With r2SCAN+D3(BJ)+SOC, we obtain for Ga₅AlN₃Sb₃(010) surface [Cm] (16.7 Å thick film) a VBM depth below vacuum of 4.83 eV.
With PBEsol, we obtain for V_N× (next to 5 Hf and 1 Nb) in Hf₄NbN₅ [I4/m] (periodic cell with 30 atoms) a DOS within ~0.4 eV of EF of 0.314 states/eV per atom.
With PBEsol, we obtain for Fr₂NaFeCl₆(110) surface [Fm3̄m] (11.0 Å thick film) a surface energy σ of 0.21 J/m2.
With r2SCAN, we obtain for a neutral S vacancy in MgB2S4 [I4/m] (56-atom cell) a mean radial displacement of the defect's first coordination shell (positive outward) of -0.233 Å and a largest host-atom relaxation distance of 1.008 Å.
As measured, WSSe (P3m1) has an optical gap of 1.9 eV (film, 1 layer, 0 K, photoluminescence). With TASK, we obtain for I_S in WSSe [P6̄m2] (1/8 substitution) a theoretical widest band gap in the vicinity of the Fermi level of 0.726 eV and a theoretical energy gap between occupied and unoccupied states of 0.000 eV.
With HISS, we obtain for PtGaSi(100) surface [P4/nmm] (10.2 Å thick film) a theoretical energy band gap of 0.00 eV.
Calculations on Ag₄Al(100) surface [I4/m] (9.5 Å thick film) with HSE06 (remark: doubtful) yield a DOS within ~0.2 eV of EF of 0.271 states/eV per atom.
Calculations on a neutral C interstitial in Ti3RhZn2 [P4mm] (24-atom cell, from the pure elements) with r2SCAN yield a defect formation enthalpy ΔHf of -0.25 eV.
With PET-OMat-S (machine-learned potential), we obtain for Y₆Ir₃CoNi₂Zn₃ [Imm2] a vt (polycrystal) of 1.993 km/s and a ΘD (elastic) of 248.0 K.
Measurements on CsO4I (Pnma) find a density of 4.26 g/cm³. Calculations on CsO₄I [I4₁/amd] with HSE06 yield a mass per unit volume of 3.883 g/cc, an average nearest-neighbor distance of 1.990 Å, an a-axis length of 6.122 Å, a lattice constant c of 14.78 Å and a mean nearest-neighbour (NN) distance of iodine for a coordination number of 4 of 1.760 Å.
With vdW-DF-cx, we obtain for V_Al× (next to 2 P and 2 Sb) in Al₅PSb₄ [Imm2] (70-atom supercell, referenced to the pure elements) (remark: doubtful: it includes the strain energy of another functional's geometry) a defect formation enthalpy ΔHf of 2.65 eV.
Calculations on NbNi2 [I4/mmm] with r2SCAN yield an a-axis length of 3.159 Å and a lattice constant c of 7.813 Å.
Calculations on Nb₈TaIr₂₃ [P4/mmm] with r2SCAN yield a DOS within ~0.4 eV of EF of 0.428 states/eV per atom.
Calculations on Liᵢ× in Li₂PdBr₆ [P3̄1m] (27-atom supercell, referenced to the pure elements) with HSE06+D3(BJ) (remark: doubtful: it includes the strain energy of another functional's geometry) yield a defect formation enthalpy ΔHf of -2.55 eV.
Calculations on B₂NP [Pmn2₁] with PET-MAD-S 1.6 (machine-learned potential) yield a lowest Γ-point phonon frequency excluding acoustic modes (imaginary reported as negative) of 260.1 cm^-1.
As measured, Pt2Al3 (P-3m1) has a = 4.208, c = 5.172 Å (Ni2Al3 type). With r2SCAN, we obtain for Pt₂Al₃ [P3̄m1] an a-axis length of 4.210 Å and a lattice constant c of 5.185 Å.
Calculations on a (100) slab of Ca₃N₂ (calcium nitride) [C2/m] (19.4 Å thick film) with r2SCAN+rVV10 yield a VBM depth below vacuum of 2.68 eV.
Calculations on LiPrGe(101̄0) surface [P6̄2m] (6.2 Å thick film) with r2SCAN (remark: doubtful: the cell isn't fully relaxed) yield a theoretical energy band gap of 0.00 eV.
With PBEsol, we obtain for Pb₄SnS₄Se(010) surface [Cm] (4.2 Å thick film) a VBM depth below vacuum of 4.74 eV.
Calculations on I_Te (site 2 of 3) in HfZrSeTe₃ [Cm] (1/18 substitution) with HSE06+D3(BJ) yield a DOS within ~0.4 eV of EF of 0.217 states/eV per atom.
Calculations on Ru_Zn in trirutile zinc tantalate (1/4 substitution) with PBEsol yield a theoretical energy gap between occupied and unoccupied states of 0.520 eV.
Calculations on In_V in corundum-type vanadium sesquioxide [R3̄c] (1/16 substitution) with r2SCAN yield an a-axis length of 5.012 Å, a lattice constant c of 14.02 Å, a mean distance between the dopant and its 6 nearest neighbours of 2.151 Å and a change in cell volume per atom of 1.605 %.
With rVV10, we obtain for V_Se× (site 1 of 4) in In₃GaTe₂Se₂ [P3m1] (periodic cell with 48 atoms) a mean radial displacement of the defect's first coordination shell (positive outward) of -0.501 Å and a largest host-atom relaxation distance of 0.506 Å.
With BEEF-vdW, we obtain for Ag_Zn in TiFe₄Zn [F4̄3m] (1/4 substitution) (remark: doubtful: it includes the strain energy of another functional's geometry) a ΔE_sub of 0.91 eV.
Calculations on Zrᵢ× in Hf₃ZrIn₃ [P6₃/m] (periodic cell with 28 atoms) with PBEsol yield a DOS within ~0.4 eV of EF of 0.739 states/eV per atom.
With MS-B86bl, we obtain for GaAl3N2Sb2 [Cmm2] a DOS within ~0.4 eV of EF of 0.216 states/eV per atom.
Calculations on Ga_B in chalcopyrite CuBSe₂ [I4̄2d] (1/8 substitution) with r2SCAN yield a ΔE_sub of -1.14 eV.
Calculations on Ti₅In₂N₃ [R3̄m] with PBEsol yield a DOS within ~0.4 eV of EF of 0.517 states/eV per atom.
Calculations on the (100) surface of Sn2SiGe3 [I-4m2] (4.2 Å film, hydrogen-capped) with r2SCAN yield a film thickness t between the outermost non-hydrogen atom centers of 2.313 Å and a minimum interatomic distance excluding H atoms of 2.373 Å.
Calculations on a neutral Ba vacancy in BaSnZnSb2 [Cc] (30-atom cell, from the pure elements) with PBEsol yield a defect formation enthalpy ΔHf of 2.91 eV.
Calculations on F_O (site 7 of 8) in SiO₂ (silica) [P1] (1/16 substitution) with r2SCAN yield a net spin magnetisation per cell of 1 μB and a maximum local spin moment of 0.299 μB.
Calculations on In_Ba× in BaIn₂Sb [P4mm] (periodic cell with 32 atoms) with r2SCAN yield a DOS within ~0.4 eV of EF of 0.228 states/eV per atom.